* Ca5Ga5Sn (P-6m2): r2SCAN unscreened Drude ħω_p 2.65 eV, minimum unscreened plasma energy over polarizations 2.41 eV, first (lowest) plasmon energy 12.50 eV, plasmonic quality factor −ε<sub>1</sub>/ε<sub>2</sub> at 633 nm 0.06, solar absorptivity of the opaque material 43 %, fraction of daylight transmitted by a 10-nm-thick film 21 %
* tetragonal Ru<sub>2</sub>TaSn (I4/mmm): r2SCAN unscreened Drude ħω_p 3.38 eV, minimum unscreened plasma energy over polarizations 1.97 eV, first (lowest) plasmon energy 21.20 eV, solar absorptivity of the opaque material 52 %, fraction of daylight transmitted by a 10-nm-thick film 19 %, spectral extent of optical hyperbolicity 0.00 eV
* tetragonal Mn<sub>6</sub>FeIr (P4/mmm): r2SCAN unscreened Drude ħω_p 3.14 eV, first (lowest) plasmon energy 12.97 eV, solar absorptivity of the opaque material 42 %, fraction of daylight transmitted by a 10-nm-thick film 16 %, mean interband ε″ (800–2500 nm) 31
* tetragonal CrRhPt<sub>2</sub> (P4/mmm): r2SCAN unscreened Drude ħω_p 6.63 eV, plasmonic quality factor −ε<sub>1</sub>/ε<sub>2</sub> at 633 nm 0.21, solar absorptivity of the opaque material 30 %, fraction of daylight transmitted by a 10-nm-thick film 13 %, mean interband ε″ (800–2500 nm) 40
* tetragonal Pt<sub>5</sub>AgZn<sub>4</sub> (P4/mmm): r2SCAN unscreened Drude ħω_p 7.11 eV, plasmonic quality factor −ε<sub>1</sub>/ε<sub>2</sub> at 633 nm 0.40, solar absorptivity of the opaque material 33 %, fraction of daylight transmitted by a 10-nm-thick film 28 %, spectral extent of optical hyperbolicity 0.00 eV, mean interband ε″ (800–2500 nm) 19
* orthorhombic ScCuAu<sub>2</sub> (Pmmn): r2SCAN unscreened Drude ħω_p 5.50 eV, minimum unscreened plasma energy over polarizations 4.51 eV, first (lowest) plasmon energy 11.43 eV, plasmonic quality factor −ε<sub>1</sub>/ε<sub>2</sub> at 633 nm 0.51, solar absorptivity of the opaque material 37 %, fraction of daylight transmitted by a 10-nm-thick film 37 %
* PtSi (Cmcm): r2SCAN unscreened Drude ħω_p 4.29 eV, minimum unscreened plasma energy over polarizations 3.72 eV, first (lowest) plasmon energy 21.16 eV, solar absorptivity of the opaque material 49 %, fraction of daylight transmitted by a 10-nm-thick film 33 %, spectral extent of optical hyperbolicity 0.00 eV; vs experiment: PtSi (Pnma): plasma energy 3.69 eV (film, IR ellipsometry)
* monoclinic HfZr<sub>4</sub>O (C2/c): r2SCAN unscreened Drude ħω_p 2.16 eV, minimum unscreened plasma energy over polarizations 1.81 eV, first (lowest) plasmon energy 15.84 eV, solar absorptivity of the opaque material 42 %, fraction of daylight transmitted by a 10-nm-thick film 19 %, spectral extent of optical hyperbolicity 0.00 eV